Within HISS, ordered InSb₀.₇₅P₀.₂₅ [Cm] (uniaxial [001] strain of +1%) is found to have a volume of 32.0 Å³/atom. Within r²SCAN+D3(BJ), HfZr₂Se₃Te₃ [P3m1] (pressurized to 1.5 GPa) is found to have a lattice constant a of 3.816 Å, a lattice constant c of 19.08 Å, a density of 6.766 g/cm³, a mean distance to the nearest neighbour of 2.763 Å, a shortest distance from Hf to its first shell of neighbours of 2.677 Å and a longest distance from Hf to its first shell of neighbours of 2.679 Å. Within DFT-HSE06, CuAgCl₂ [P-4m2] is found to have a calculated smallest direct gap of 1.977 eV. NiSn [Pmmn] was studied in HSE03, where its lowest optical phonon at the zone centre (negative if imaginary) equals 78.29 cm⁻¹. L12 Pt₃In ((111)-plane biaxial strain: +1.6%, cell clamped out of plane) was studied in DFT-PBEsol, where its lowest optical phonon at the zone centre (negative if imaginary) equals 91.31 cm⁻¹. C40 WSi₂ was studied in AM05, where its lowest optical phonon at the zone centre (negative if imaginary) equals 155.8 cm⁻¹. Cs₂Ge₂BrCl₅ [Cm] was studied in DFT-r2SCAN, where its volume equals 31.8 Å³/atom. D019 YAl₃ [P6₃/mmc] was studied in mBEEF, where its energy of formation equals -0.47 eV/atom. In the lab, it shows a formation enthalpy of -185.6 kJ/mol (Calvet calorimetry). Nb₂O₂IBr₃ [P1] was studied in DD-r²SCANH, where its calculated band gap equals 2.12 eV. Within DFT (LDA), InScZnO₄ [R3m] (same cell size and shape as InGaZnO₄) is found to have a calculated smallest direct gap of 2.056 eV. Within DFT-PBEsol, BeCdSe₂ [Pmc2₁] is found to have a transverse speed of sound in a polycrystal of 2.254 km/s and an elastic Debye temperature of 268.5 K. AlTe [R3m] (pressurized to 4 GPa) was studied in r²SCAN+D3(BJ), where its change in volume equals -10.71 %. Within r²SCAN+D4, Ag₂HgSiS₄ [I-42m] is found to have a calculated smallest direct gap of 0.964 eV. delafossite AgInO₂ [R-3m] (-3% strain along the [11-20] axis, no transverse cell relaxation) was studied in WC, where its lowest optical phonon at the zone centre (negative if imaginary) equals 69.46 cm⁻¹. Sr2AuAs [R3m] was studied in vdW-DF3-opt1, where its volume equals 31.7 Å³/atom. Within BLYP, NaYBi₂O₆ [R3] is found to have a hole mass (harmonic mean over directions) of 1.866 m_e.